Calculated properties

(101) Mn2AgAl3 surface (P4/mmm), slab thickness = 10.7 Å by MS-B86bl -> workfunction 4.11 eV
Fe2PtAu (P4/mmm), (110) surface, 3.8 Å film by GGA-PBEsol -> workfunction 4.92 eV
(010) CrIr5 surface (Cmmm), slab thickness = 5.7 Å by HSE12 -> workfunction 5.36 eV
(110) Fe2CoNi4 surface (I4/mmm), slab thickness = 8.7 Å by BEEF-vdW -> workfunction 4.80 eV
InSb-IV (Cmcm), (110) surface, 8.7 Å film by MS1 (remark: doubtful: the cells may differ in a second way, such as a distortion that only some of them made, so their differences needn't come from the stated change) -> workfunction 4.43 eV; vs observed: InSb (F-43m): work function 4.75 eV (single crystal, (110) face, n-type)
(100) SrCuRhSb2 surface (P4/nmm), slab thickness = 4.5 Å by v2-sregTM -> workfunction 3.53 eV
(010) Fe2HfSi2 surface (Pbcm), slab thickness = 3.5 Å by vdW-DF-C09 -> workfunction 4.25 eV
(110) AgBi2F8 surface (C2/m), slab thickness = 7.0 Å by HSE -> workfunction 6.96 eV
Nb2Mo (I4/mmm), (001) surface, 14.6 Å film by MS-B86bl -> workfunction 3.61 eV
(110) MnP-type IrSi surface, slab thickness = 5.6 Å by r2SCAN+D3(BJ) -> workfunction 4.88 eV; vs observed: IrSi (Pnma): work function 5.08 eV (photoemission in UHV)
(11-20) ordered HfAs0.5P0.5 surface (R3m), slab thickness = 10.9 Å by HSE -> workfunction 3.90 eV
(100) Nb2Ti3C5 surface (C2/m), slab thickness = 13.3 Å by v2-sregTM -> workfunction 3.95 eV
BaCo2N2 (I4/mcm), (101) surface, 10.0 Å film by vdW-DF2 -> workfunction 3.67 eV
(110) Zr2RuZn surface (P4/mmm), slab thickness = 6.9 Å by GGA-PBEsol -> workfunction 4.07 eV
(001) Ti2Nb2C3 surface (C2/m), slab thickness = 10.5 Å by r2SCAN+SOC -> workfunction 3.40 eV
(100) BaCo2Ge2 surface (I4/mmm), slab thickness = 9.9 Å by r²SCAN -> workfunction 3.74 eV
Co2Ge, film, in (100) orientation,, thickness ≈ 7 Å by r²SCAN (remark: doubtful: this method may have relaxed the cell to another structure than the given one) -> workfunction 4.59 eV
(11-20) AlBAs2 surface (R3m), slab thickness = 5.5 Å by LDA (remark: doubtful) -> workfunction 5.24 eV
ZrTiSi, (001) film, about 7 Å thick (on the ordered crystal's own axes) by PBEsol+SOC -> workfunction 3.28 eV
LiCrBr4, neutral point defect Cr_Li in a sheet, 36-atom simulation cell by GGA-PBEsol -> workfunction 5.04 eV
(10-11) ScCo6Ge4Si2 surface (P6/mmm), slab thickness = 3.7 Å by r²SCAN -> workfunction 4.71 eV
(100) Cu8P surface (I4/mmm), slab thickness = 7.6 Å by SCAN+rVV10 -> workfunction 4.55 eV
PtSTe (P21/m), (010) surface, 13.6 Å film by GGA-PBEsol -> workfunction 4.98 eV
(110) Sc3CP surface (Cmcm), slab thickness = 13.3 Å by HSE03 -> workfunction 3.49 eV